PBEsol predicts that tetragonal lutetium tantalate [P-4m2, no. 115] (at 10 GPa) has a lattice parameter along the a axis of 3.497 Å, a unit-cell edge length c of 5.178 Å, a volumetric mass density of 11.01 g/cm³, an average distance from each atom to its closest neighbor of 2.066 Å, a minimum first-shell coordination distance d_min of Ta of 2.006 Å and a first-shell Ta bond distance (max.) of 2.006 Å. Measurements on LuTaO4 (phase not stated) at ambient pressure find a density of 9.75 g/cm³.
PBEsol gives monoclinic ordered AlP0.75As0.25 [Pm, no. 6] (-0.75% biaxial strain in the (100) plane) a lattice parameter along the a axis of 9.587 Å, a unit-cell parameter b of 3.876 Å, a unit-cell edge length c of 9.493 Å, a volumetric mass density of 2.746 g/cm³, an average distance from each atom to its closest neighbor of 2.369 Å and a minimum first-shell coordination distance d_min of Al of 2.353 Å.
PBE predicts that hexagonal Cs1 Lu1 Mn2 O6 [P-6m2, no. 187] has a lattice parameter along the a axis of 5.579 Å, a unit-cell edge length c of 4.868 Å, a volumetric mass density of 6.501 g/cm³, an average distance from each atom to its closest neighbor of 2.089 Å, a minimum first-shell coordination distance d_min of O of 1.908 Å and a first-shell O bond distance (max.) of 1.922 Å.
PBEsol gives rhombohedral Mo1 Na1 O3 [R-3c, no. 167] a lattice parameter along the a axis of 5.443 Å, a unit-cell edge length c of 13.35 Å, a volumetric mass density of 4.855 g/cm³, an average distance from each atom to its closest neighbor of 2.059 Å, a minimum first-shell coordination distance d_min of Mo of 1.931 Å and a first-shell Mo bond distance (max.) of 1.931 Å.
r2SCAN gives monoclinic Ge1 S2 Sc2 Te2 [Cm, no. 8] (at 4 GPa) a lattice parameter along the a axis of 12.32 Å, a unit-cell parameter b of 5.535 Å, a unit-cell edge length c of 10.93 Å, a volumetric mass density of 4.809 g/cm³ and an average distance from each atom to its closest neighbor of 2.558 Å.
PBE+D3(BJ) predicts that trigonal S4 Se2 Sn2 Ti1 [P-3m1, no. 164] (+1.6% biaxial strain in the (0001) plane) has a lattice parameter along the a axis of 3.696 Å, a unit-cell edge length c of 17.19 Å, a volumetric mass density of 4.666 g/cm³, an average distance from each atom to its closest neighbor of 2.580 Å, a minimum first-shell coordination distance d_min of Sn of 2.593 Å and a first-shell Sn bond distance (max.) of 2.690 Å.
PBE+U predicts that cubic Cs1 F6 Ni2 [Fd-3m, no. 227] has a lattice parameter along the a axis of 10.30 Å.
PBEsol gives cubic rubidium aluminate [Fd-3m, no. 227] (-0.8% biaxial strain in the (111) plane) a lattice parameter along the a axis of 8.043 Å, a volumetric mass density of 3.688 g/cm³, an average distance from each atom to its closest neighbor of 2.136 Å, a minimum first-shell coordination distance d_min of Al of 1.739 Å, a first-shell Al bond distance (max.) of 1.749 Å and a lattice strain Δd/d0 of the (111) planes of 0.408 %. In experiments on unstrained RbAlO2 (Fd-3m), a = 7.91 Å (diffraction).
PBE predicts that rhombohedral B1 In1 P2 [R3m, no. 160] (+2.4% biaxial strain in the (0001) plane) has a lattice parameter along the a axis of 3.771 Å, a unit-cell edge length c of 18.74 Å, a volumetric mass density of 4.048 g/cm³, an average distance from each atom to its closest neighbor of 2.151 Å, a minimum first-shell coordination distance d_min of P of 1.940 Å and a first-shell P bond distance (max.) of 2.259 Å.
r2SCAN predicts that monoclinic Co1 Ge4 Ni1 Pt2 [Pm, no. 6] (+0.8% uniaxial strain along [100]) has a lattice parameter along the a axis of 5.464 Å, a unit-cell parameter b of 3.567 Å, a unit-cell edge length c of 6.050 Å, a volumetric mass density of 11.24 g/cm³, an average distance from each atom to its closest neighbor of 2.383 Å and a minimum first-shell coordination distance d_min of Pt of 2.484 Å.
PBEsol predicts that trigonal Au1 In1 S2 [P3m1, no. 156] has a lattice parameter along the a axis of 4.119 Å, a unit-cell edge length c of 6.616 Å, a volumetric mass density of 6.422 g/cm³ and an average distance from each atom to its closest neighbor of 2.461 Å.
r2SCAN predicts that tetragonal Hf8 N5 [P-4m2, no. 115] (+1.2% uniaxial strain along [001]) has a lattice parameter along the a axis of 4.473 Å, a unit-cell edge length c of 9.248 Å, a volumetric mass density of 13.44 g/cm³, an average distance from each atom to its closest neighbor of 2.216 Å, a minimum first-shell coordination distance d_min of Hf of 2.165 Å and a first-shell Hf bond distance (max.) of 2.375 Å.